DFT results

GGA-PBEsol predicts that RbInO2 (No. 166) (uniaxial strain ∥ [0001]: +1.5%) has a volume of 15.4 Å³ per atom.
OFR2 predicts that ordered Ba2Se0.5S2.5 (No. 8) has a volume of 28.9 Å³ per atom.
GFN1-xTB (tight binding) predicts that hexagonal-diamond germanium (No. 194) has a volume of 24.3 Å³ per atom. Experiment gives Ge (Fd-3m) a volume of 22.64 Å³/atom (298 K, diffraction).
HSE06 hybrid DFT gives BFO (No. 6) (remark: not the ground state) a volume of 13.8 Å³ per atom. When BiFeO3 (R3c) is measured, the volume is 12.48 Å³/atom (diffraction).
HSE06 hybrid DFT gives AgAuIn2 (No. 123) (external pressure of 10 GPa) a volume of 18.7 Å³ per atom.
GGA-PBEsol gives Ga3B4P7 (R3m) a volume of 15.0 Å³ per atom.
HSE06 hybrid DFT gives ordered Hg0.25Zn0.75S0.25Te0.75 (No. 156) (+1.6% (10-10) biaxial strain) a volume of 28.7 Å³ per atom.
HSE06 hybrid DFT predicts that Pb5CdS6 (P-3m1) has a volume of 25.4 Å³ per atom.
EAM (force field) predicts that FeNiPt8 (No. 10) has a volume of 14.2 Å³ per atom.
r2SCAN meta-GGA predicts that RbKAuAs (No. 11) has a volume of 31.2 Å³ per atom.
PET-OMAD-S (machine-learned potential) predicts that ordered Ta0.75Nb0.25Ru (No. 44) has a volume of 15.5 Å³ per atom.
GGA-PBEsol gives sodium thioarsenate (No. 31) a volume of 26.9 Å³ per atom.
r2SCAN meta-GGA predicts that ordered Ga0.5Al0.5P0.5Sb0.5 (No. 115) has a volume of 24.5 Å³ per atom.
HSE06 hybrid DFT gives Hg3STe2 (No. 9) a volume of 32.0 Å³ per atom.
CHGNet 0.3.0 (machine-learned potential) predicts that Sc2GaN3 (No. 164) (+1% (0001) biaxial strain) has a volume of 11.0 Å³ per atom.
HISS gives LaZnCd (No. 194) a volume of 25.5 Å³ per atom.